Calculated properties

- cubic perovskite SrFeO3 [Pm-3m]: HISS compression modulus 177 GPa [observed: bulk modulus 146 GPa]
- TaMoWAl [I4/mmm, #139]: optB88-vdW density of states within about 0.4 eV of the Fermi energy 0.919 states/eV per atom, ΔH_mix relative to Ta2WAl (P4/mmm) and Mo2WAl (P4/mmm) 47.32 meV/atom
- MoInO4 [Cmmm, #65], (010) slab, thickness t = 13.6 Å: vdW-DF-C09 (remark: doubtful: it includes the strain energy of another functional's geometry) γ_surf 0.8 J m⁻²
- full-Heusler MnCo2Al, Ti_Mn, 1/8 substitution: DFT-PBEsol a 5.643 Å, mean distance between the dopant and its 8 nearest neighbours 2.456 Å, volume change per atom 0.985 %
- RbPbAs [P6_3mc, #186], neutral V_As, vs. pure elements, 24 atoms/cell: SevenNet-l3i5+D3(BJ) (machine-learned potential) (remark: doubtful: the cell, or its vacuum, may be too small for this result) defect formation energy 1.6 eV
- CaMgPO4F [C2/c, #15], neutral V_Mg, supercell size: 48 atoms: DFT (r2SCAN) average outward movement of the atoms coordinating the defect site 0.122 Å, max. displacement of host atoms 0.384 Å
- Zr2BiO2 [I4/mmm]: DFT-PBEsol (remark: doubtful: it relaxed to a cell whose proportions differ from the given one's by over 8%) density of states within about 0.4 eV of the Fermi energy 0.332 states/eV per atom
- MgPb4Se5 [C2/m, #12]: DFT (r2SCAN) hole eff. mass (directional harmonic avg.) 0.195 m₀